ordered W0.5Mo0.5Si2 (Cmmm), (100)-plane biaxial strain: -1.5%
functional: PET-OMAD-S (machine-learned potential)
strain energy: 10.31 meV atom⁻¹
average in-plane stress (tensile positive): -8.604 GPa

Cd3Zn3SSe5 (P3m1)
functional: PET-OMAD-S (machine-learned potential)
polycrystalline shear modulus in the Voigt-Reuss-Hill approximation: 19.80 GPa
Young's modulus (Voigt–Reuss–Hill average): 53.25 GPa
elastic stiffness c11: 82.04 GPa
elastic stiffness c12: 44.94 GPa
elastic stiffness c13: 39.00 GPa
elastic stiffness c33: 105.9 GPa

InYAl2N4 (indium yttrium aluminum nitride) (P-42m), (110)-plane biaxial strain: +0.5%
functional: DFT (PBE)
direction-averaged hole mass mh (harmonic mean): 1.405 m_0
strain energy: 0.475 meV atom⁻¹
average in-plane stress (tensile positive): 1.423 GPa

Y2WN2O2 (P-6m2), pressurized to 2.5 GPa
functional: DFT (PBE)
volume per atom: 13.5 A^3/atom

indium monotelluride (R3m)
functional: PBE+D3
volume per atom: 36.5 A^3/atom
experimental value: InTe (Fm-3m): volume 29.22 Å³/atom (diffraction)

AgCrSeTe (R3m)
functional: MS2
electron band mass: 0.57 m_0

nickel monosilicide (Pmmn)
functional: DFT (PBE)
cell parameter a: 3.032 Å
b lattice parameter: 3.271 Å
lattice constant c: 4.720 Å
ρ_calc: 6.157 g/cc
average nearest-neighbor distance ⟨dNN⟩: 2.356 Å
shortest Si–neighbor distance in the first coordination shell: 2.356 Å
experimental value: a = 3.027 Å (powder XRD, on the paper's own axes); NiSi (orthorhombic, Pnma): density 5.92 g/cm³ (theoretical density)

Sr2GaPN4 (P4mm)
functional: PET-OMat-S (machine-learned potential)
remark: without LO-TO splitting
top zone-centre optical mode: 974 1/cm

LiBiCr4O8 (lithium bismuth chromium oxide) (I-4m2)
functional: DFT (PBEsol)
largest local spin magnetic moment μ_spin: 2.689 μ_B

ZrSi5N8 (I-4), (001)-plane biaxial strain: +1.5%
functional: DFT-LDA
strain energy: 3.809 meV atom⁻¹
average in-plane stress (tensile positive): 4.045 GPa

ordered In0.5Ga0.5Te (I222)
functional: DFT (PBEsol)
volume per atom: 28.5 A^3/atom

hexagonal iron germanide (P6/mmm), AFM, alternating (0001) planes
functional: DFT (r2SCAN)
near-Fermi-level density of states (DOS, window half-width ≈ 0.4 eV): 0.545 states/eV per atom
largest local spin magnetic moment μ_spin: 2.099 μ_B
experimental value: FeGe (P6/mmm): ordered moment 1.7 μB (for Fe, roughly)

ordered Sn0.1Si0.9 (I-4)
functional: DFT (r2SCAN)
ρ_calc: 2.896 g/cc
average nearest-neighbor distance ⟨dNN⟩: 2.377 Å
cell parameter a: 8.762 Å
lattice constant c: 5.549 Å
average distance from the Sn site to its 4 nearest neighbors: 2.571 Å

SiSSe (P3m1), under +2.25% shear between [1-100] and [0001]
functional: r²SCAN+D3(BJ)-ATM
lowest ω_opt(Γ) (< 0 if imaginary): 181.3 1/cm
⟨ε∞⟩: 7.154
isotropically averaged refractive index n(λ → ∞): 2.675

InGaO3 (R3c), -3% biaxial strain in the (0001) plane
functional: HSE06@PBE
calculated bandgap energy: 3.56 eV
experimental value: unstrained InGaO3 (β-Ga2O3 type, C2/m): band gap 3.3 eV (approximate)

Sr2In2SnPb intermetallic (P3m1), fixed Sr2In2GaPb cell
functional: DFT (PBE)
near-Fermi-level density of states (DOS, window half-width ≈ 0.2 eV): 0.310 states/eV per atom

Ge3Si3N8 (R-3m)
functional: SevenNet-0 (machine-learned potential)
formation energy from the elements: -0.50 eV per atom

ordered Ge0.25Si0.75C (P3m1)
functional: DFT (PBEsol)
remark: without LO-TO splitting
top zone-centre optical mode: 897 1/cm

ordered AlAs0.5Sb0.5 (P-4m2)
functional: DFT (PBE)
polycrystalline transverse sound velocity: 2.936 km/s
Debye characteristic temperature from elastic data: 324.9 K

In2ScGaO6 (indium scandium gallium oxide) (P-6m2)
functional: MACE-MPA-0 (machine-learned potential)
remark: without LO-TO splitting
top zone-centre optical mode: 603 1/cm

GeSi2N4 (Pm), [001] axis strained uniaxially by +1.6%
functional: DFT (PBEsol)
direction-averaged hole mass mh (harmonic mean): 1.201 m_0
strain energy: 2.292 meV atom⁻¹
uniaxial stress (+ tensile, − compressive): 4.300 GPa

BiSbSe3, isolated sheet
functional: HSE06@PBE
remark: doubtful
ionization potential: 5.86 eV

zincblende Sn0.5Ge0.5, pressurized to 2 GPa
functional: DFT-LDA
volume per atom: 26.4 A^3/atom

PbCdSSe (P63mc)
functional: HSE06@PBE
calculated bandgap energy: 1.64 eV